Computed values

Sn3SiC4 (P-43m)
functional: PBEsol
cell volume per atom: 14 Å3/atom

MgZnO2 (R-3m)
functional: AM05
cell volume per atom: 10 Å3/atom

YAlO3 (R32), +1.2% [1-100] uniaxial strain
functional: PBEsol
cell volume per atom: 11 Å3/atom
experiment: unstrained YAlO3 (P63/mmc): volume = 12.34 Å³/atom (diffraction)

Ba3SnTi2O9 (P4/mmm), +1% equibiaxial strain in (100)
functional: r2SCAN+D3(BJ)-ATM
cell volume per atom: 13 Å3/atom